Computed values

| crystal | symmetry | system | expt. | theory | remark | result |
|---|---|---|---|---|---|---|
| ordered Ge0.4Si0.6 | C2/m | (001) plane strained biaxially by +2%, remaining dimensions unchanged | - | GFN1-xTB (tight binding) | - | electron band mass 0.29 m0 |
| InBi | P63mc | - | - | MACE-MPA-0 (machine-learned potential) | - | G_VRH 12.23 GPa; E_VRH 32.67 GPa; c11 50.10 GPa; c12 26.66 GPa; c13 23.07 GPa; c33 52.61 GPa |
| Hf2 N6 Nb1 Zr3 | P3m1 | +2.4% shear, axes [1-100] and [0001] | - | DFT-PBEsol | - | calculated bandgap energy 0.00 eV |
| Ba1 Ca1 Mn2 O6 | P-6m2 | with the lattice vectors of BaSrMn2O6 | - | DFT-r2SCAN | - | largest local spin magnetic moment μ_spin 2.841 μ_B |
| Ga2 In1 N3 | P3m1 | (0001) plane strained biaxially by +3%, remaining dimensions unchanged | - | DFT-PBEsol | - | strain energy per atom 25.25 meV per atom; mean biaxial stress (tension positive) 10.05 GPa |
| Re1 S1 Se1 | R3m | - | - | DFT (LDA) | without LO-TO splitting | highest phonon wavenumber at q = 0 (without LO–TO splitting) 378 cm-1 |
| Cr2 Mo1 Si6 | C222 | (001) plane strained biaxially by -2.4% | - | DFT-PBE | - | length of lattice vector a 4.397 Å; unit-cell edge length b 7.569 Å; lattice parameter c 6.529 Å; density 5.632 g/cc; ⟨dNN⟩ 2.482 Å; shortest Si–neighbor distance in the first coordination shell 2.460 Å |
| Pb2TiSnO6 | P4/mmm | - | - | DFT (LDA) | - | average volume per atom 12.6 Å^3/atom |
| Pd | Fm-3m | at 10 GPa | Pd (Fm-3m) at ambient pressure: volume = 14.75 Å³/atom (diffraction) | GFN1-xTB (tight binding) | - | average volume per atom 14.9 Å^3/atom |
| V7Cr3Si6 | P-62m | - | - | DFT-PBE | - | length of lattice vector a 7.073 Å; lattice parameter c 4.816 Å |
| W | Im-3m | +0.75% biaxial strain in the (110) plane | - | EAM (force field) | - | strain energy per atom 2.988 meV per atom; mean biaxial stress (tension positive) 4.093 GPa |
| Al1 In1 N1 Sb1 | Cm | - | - | DFT-PBE | - | average volume per atom 20.4 Å^3/atom |
| B2 Ta1 | P6_3/mmc | with the lattice vectors of WB2 | - | DFT-r2SCAN | - | electronic DOS in a window of about ±0.4 eV centered on the Fermi energy 0.097 states/eV per atom |
| Hf1 O4 Sn1 | Cmmm | -1.5% [010] uniaxial strain, lateral dimensions fixed | - | HSE06@PBE | - | calculated bandgap energy 3.99 eV |
| Li2VSe2 | P-4m2 | P-4m2 order with 67% unlike pairs | - | DFT-PBE | - | net magnetization 0.60 μB/atom |
| Se | Pm-3m | - | - | PET-MAD-S 1.6 (machine-learned potential) | doubtful: it includes the strain energy of another functional's geometry | ΔE relative to C2/m 5.35 meV per atom |
| Al1 Ga2 Gd1 O6 | Cm | - | - | DFT-PBEsol | - | electron band mass 0.31 m0 |
| wurtzite AlSb | - | - | AlSb (F-43m): volume = 28.86 Å³/atom (diffraction) | MACE-MPA-0 (machine-learned potential) | - | average volume per atom 29.9 Å^3/atom |
| Cd2ZnS2Se | I-4m2 | - | - | DFT (LDA) | - | E_form -0.69 eV/atom |
| Mo1 O8 Ta1 V1 | Cm | - | - | PET-OMat-S (machine-learned potential) | - | frequency of the lowest Γ-point optical mode (negative values denote imaginary frequencies) -205.7 cm-1 |
| ordered Hg0.5Zn0.5Se | P3m1 | - | - | PET-MAD-S 1.6 (machine-learned potential) | - | B0 52 GPa |
| B1 C2 Hf3 | I4/mmm | - | - | PET-OMAD-S (machine-learned potential) | without LO-TO splitting | highest phonon wavenumber at q = 0 (without LO–TO splitting) 630 cm-1 |
| SnMoS2Se2 | Cm | - | - | rev-vdW-DF2 | - | E_form -0.38 eV/atom |
| C1 Mn2 Mo4 | Fd-3m | - | - | DFT-PBE | - | length of lattice vector a 11.36 Å |